Computed values

GGA-PBE run on TmDy2Ni4Si4 (Immm) finished: cell volume per atom = 15.9 Å³ per atom
GGA-PBEsol run on delafossite copper indium oxide (R-3m), -1% biaxial strain in the (0001) plane finished: E_strained − E_unstrained = 1.821 meV per atom, average in-plane stress (tensile positive) = -1.901 GPa
GGA-PBEsol run on tantalum(V) oxide (I4/mmm) finished: a-axis length = 5.251 angstrom, unit cell dimension c = 9.587 angstrom, mass density = 5.551 g/cm^3, mean nearest-neighbour (NN) spacing = 1.909 angstrom, minimum nearest-neighbour distance for Ta = 1.887 angstrom; vs experiment: Ta2O5 (phase not stated): density = 8.2 g/cm³ (given as specific gravity)
MACE-MPA-0 (machine-learned potential) run on tin(IV) selenide (P4_2/mnm) finished: min. optical phonon freq. at Γ (imag. as negative) = -52.27 1/cm
PET-OMat-S+D3(BJ) (machine-learned potential) run on Ga2N7Sc5 (R-3m), +1.5% biaxial strain in the (0001) plane finished: cell volume per atom = 11.0 Å³ per atom
PET-MAD-S 1.6 (machine-learned potential) run on As2Ga5NP2 (R3m) finished: modulus of rigidity (Hill average) = 45.84 GPa, Young's modulus E in the Hill approximation = 116.1 GPa, single-crystal elastic constant C11 = 141.7 GPa, single-crystal elastic constant C12 = 61.38 GPa, single-crystal elastic constant C13 = 38.66 GPa, single-crystal elastic constant C33 = 183.7 GPa
LDA run on TiMo2ReSe8 (P-6m2) finished: computed bandgap energy = 0.00 eV
HSE06@PBE run on Ge2Si (I-4m2), +1% biaxial strain in the (001) plane finished: computed bandgap energy = 0.85 eV
HSE run on AgBiCl4 (C2/m) finished: computed bandgap energy = 2.91 eV
GGA-PBE run on Pb8S6SeTe (R-3m), -1% uniaxial strain along [0001] finished: cell volume per atom = 28.3 Å³ per atom
PBE+D3(BJ) run on α-stannous oxide, +1.5% biaxial strain in the (001) plane finished: strain along the (001) plane normal = -1.066 %
GGA-PBEsol run on PdSe6Ta2, two-dimensional crystal, +1.6% uniaxial strain in its plane, at right angles to a shortest lattice vector finished: electronic density of states near the Fermi level (within about 0.2 eV) = 0.162 states/eV per atom, E_strained − E_unstrained = 2.072 meV per atom, uniaxial stress (tension positive) = 1.213 N/m
GGA-PBEsol run on HfN8Si5 (F-43m) (remark: without LO-TO splitting) finished: top zone-centre optical mode = 1063 1/cm
HSE06@PBE run on KNaZn2F6 (Fm-3m), -1.5% uniaxial strain along [001] finished: computed lowest direct bandgap = 5.850 eV
rev-vdW-DF2 run on MoTe4W (P3m1) finished: cell volume per atom = 25.4 Å³ per atom
MACE-MPA-0 (machine-learned potential) run on CdCu2O4Sn (P-31m) finished: formation energy from the elements = -1.14 eV atom⁻¹
PET-MAD-S 1.6+D3(BJ) (machine-learned potential) run on I6InSb (R3) finished: modulus of rigidity (Hill average) = 8.74 GPa, Young's modulus E in the Hill approximation = 21.41 GPa, single-crystal elastic constant C11 = 28.88 GPa, single-crystal elastic constant C12 = 7.82 GPa, single-crystal elastic constant C13 = 4.78 GPa, single-crystal elastic constant C33 = 24.75 GPa
GGA-PBEsol run on AsI3, sheet finished: EA = 3.90 eV
GGA-PBE run on AgCoInPd (F-43m), at 4 GPa finished: net magnetic moment μ = 0.39 μB per atom
r²SCAN run on 4H-gold (P6_3/mmc) (remark: doubtful) finished: ⟨v_F⟩ = 14.05 10⁵ m/s
GGA-PBE run on rhombohedral antimony, +1.2% biaxial strain in the (0001) plane finished: min. optical phonon freq. at Γ (imag. as negative) = 95.87 1/cm
HSEsol run on HfO4V (P-4m2) finished: net magnetic moment μ = 0.17 μB per atom
rSCAN run on HgPb4Pd (I422), -2% uniaxial strain along [001] finished: electronic density of states near the Fermi level (within about 0.2 eV) = 0.393 states/eV per atom
GGA-PBEsol run on GeO4Si (Cmmm), +3% biaxial strain in the (001) plane, other dimensions held finished: static ε_r = 16.2
GGA-PBE run on gamma titanium aluminide finished: compression modulus = 114 GPa; vs experiment: TiAl (γ, P4/mmm): bulk modulus = 110 GPa (298 K)
GGA-PBE run on HfIrO8Ru2 (Pmmm) finished: a-axis length = 3.170 angstrom, b = 6.537 angstrom, unit cell dimension c = 6.556 angstrom, mass density = 8.568 g/cm^3, mean nearest-neighbour (NN) spacing = 1.996 angstrom, shortest center-to-vertex distance in the Ir coordination polyhedron = 1.977 angstrom
RPBE run on fcc Ir (Fm-3m), at 4.5 GPa finished: computed bandgap energy = 0.00 eV; vs experiment: Ir (fcc, Fm-3m) at ambient pressure: band gap = 0 eV (a metal, no gap)
r²SCAN run on calcite-type nickel(II) carbonate (remark: not the ground state) finished: computed bandgap energy = 2.42 eV
GGA-PBEsol run on AlBN2 (P3m1), -1.5% biaxial strain in the (0001) plane finished: E_strained − E_unstrained = 6.740 meV per atom, average in-plane stress (tensile positive) = -8.899 GPa
GGA-PBEsol run on LiNi2Sn (Fm-3m) finished: cell volume per atom = 12.9 Å³ per atom; vs experiment: volume = 13.25 Å³/atom (diffraction)
LDA run on Al2PAs (R3m), +3% uniaxial strain along [0001], other dimensions held finished: average electron effective mass = 0.33 m0
GGA-PBEsol run on HfSe8Sn2Zr, two-dimensional crystal, +1.5% biaxial strain in its plane finished: E_strained − E_unstrained = 3.459 meV per atom, average in-plane stress (tensile positive) = 1.032 N/m